First-principles data

compound	symmetry	system	theory	remark	result	lab value
filled skutterudite YRu<sub>4</sub>P<sub>12</sub>	-	-	SevenNet-l3i5 (machine-learned potential)	-	formation energy -0.68 eV atom⁻¹	-
tetragonal yttrium dicarbide	#139	Hf<sub>Y</sub>, 1-in-8 replacement	HSE12s	-	density of states within about 0.4 eV of the Fermi energy 0.220 states/eV per atom	-
CuZrI<sub>6</sub>	#5	neutral V<sub>Zr</sub>, 32-atom simulation cell, with respect to the elemental phases	r2SCAN+rVV10	doubtful: it includes the strain energy of another functional's geometry	defect formation enthalpy ΔH<sub>f</sub> 7.15 eV	-
U<sub>4</sub>Sb<sub>4</sub>Bi<sub>3</sub>As	#121	-	DFT (PBEsol)	-	density of states within about 0.4 eV of the Fermi energy 2.218 states/eV per atom; spin polarization near E<sub>F</sub> 75.14 %; maximum site-projected spin moment 1.821 μB; alloy formation enthalpy from the P4/nmm parent compounds USbBi and USbAs 18.85 meV atom⁻¹	-
SrRuCoO<sub>6</sub>	#149	neutral Sr<sub>i</sub>, 27-atom simulation cell	TM	-	net spin magnetization integrated over the cell 3 μB; maximum site-projected spin moment 1.571 μB	-
Ag2GeS3	Cm	Mg substituting for Ag, 1 in 12	HSE06 hybrid DFT	doubtful: a missing or small moment may come from starting with too little spin, or none	calculated maximum gap around the Fermi energy 1.116 eV; calculated E<sub>LUMO</sub> − E<sub>HOMO</sub> 0.000 eV	undoped Ag2GeS3 (Cmc21): band gap 1.98 eV (optical absorption edge)
Mg<sub>3</sub>Pd<sub>12</sub>Al	#123	neutral Al<sub>Mg</sub> (site 2 of 2), 32-atom simulation cell, with respect to the elemental phases	r2SCAN-L	doubtful: it includes the strain energy of another functional's geometry	defect formation enthalpy ΔH<sub>f</sub> -0.53 eV	-
YAuSi	#157	Ag<sub>Au</sub>, 1-in-9 replacement	r2SCAN meta-GGA	-	density of states within about 0.4 eV of the Fermi energy 0.179 states/eV per atom	-
CoPdNi<sub>2</sub>	#119	-	r2SCAN meta-GGA	-	density of states within about 0.4 eV of the Fermi energy 1.073 states/eV per atom; spin polarization near E<sub>F</sub> -73.84 %; maximum site-projected spin moment 2.084 μB	-
CaTiSb2	R3m	(11-20) surface, 4.0 Å film	r2SCAN meta-GGA	-	EA 3.81 eV	-
Ru2GeSi	P21	(001) surface, 9.5 Å film	r2SCAN meta-GGA	-	mean nearest-neighbour distance 2.398 Å; slab thickness d between the centres of the outermost atoms 8.646 Å; minimum distance between any two atoms 2.324 Å	-
Rh3In4	R-3m	(0001) surface, 7.2 Å film	MVS	-	density of states within about 0.2 eV of the Fermi energy 0.553 states/eV per atom	-